First-principles data

TaWMo2 (Cmm2) was studied in DFT (PBE), where its bulk modulus equals 254 GPa.
Mg6CdHgF16 (C2/m) was studied in SevenNet-l3i5 (machine-learned potential), where its bulk modulus equals 80 GPa.
TiWAsP (Imm2) was studied in PET-OMAD-S (machine-learned potential), where its bulk modulus equals 179 GPa.
Within PET-OMAD-S (machine-learned potential), Tl3AsSe2S (Cm) is found to have a bulk modulus of 23 GPa.
Within PET-OMat-S+D3(BJ) (machine-learned potential), Bi3SbS4Br4 (Pm) is found to have a bulk modulus of 24 GPa.
Within DFT (PBEsol), Mg4SSeTe2 (Pmm2) is found to have a bulk modulus of 43 GPa.
Within PET-OMat-S (machine-learned potential), Nb4Zn2AgAl6Si3 (Pmm2) is found to have a bulk modulus of 128 GPa.
TaNbC2 (P-6m2) was studied in DFT (PBE), where its bulk modulus equals 282 GPa.
Ga3AlB2P6 (Cm) was studied in DFT (r2SCAN), where its bulk modulus equals 105 GPa.
HfWO4 (P21) was studied in PET-MAD-S 1.6 (machine-learned potential), where its bulk modulus equals 202 GPa.
SnGe4CSi14 (P1) was studied in MACE-MPA-0 (machine-learned potential), where its bulk modulus equals 69 GPa.
rock salt niobium monocarbide (Fm-3m) was studied in DFT (PBEsol), where its bulk modulus equals 322 GPa. In experiments on it, the bulk modulus is 300 GPa (room-temperature experiment of Brown et al. 1966).
Within DFT (PBEsol), BeFeNiSi (F-43m) is found to have a bulk modulus of 233 GPa.
CoPtNi (P3m1) was studied in EAM (force field), where its bulk modulus equals 187 GPa.
YInO3 (R32) was studied in MACE-MPA-0+D3(BJ) (machine-learned potential), where its bulk modulus equals 150 GPa.
Within r²SCAN+rVV10, LaYO2I2 (Imma) is found to have a bulk modulus of 34 GPa.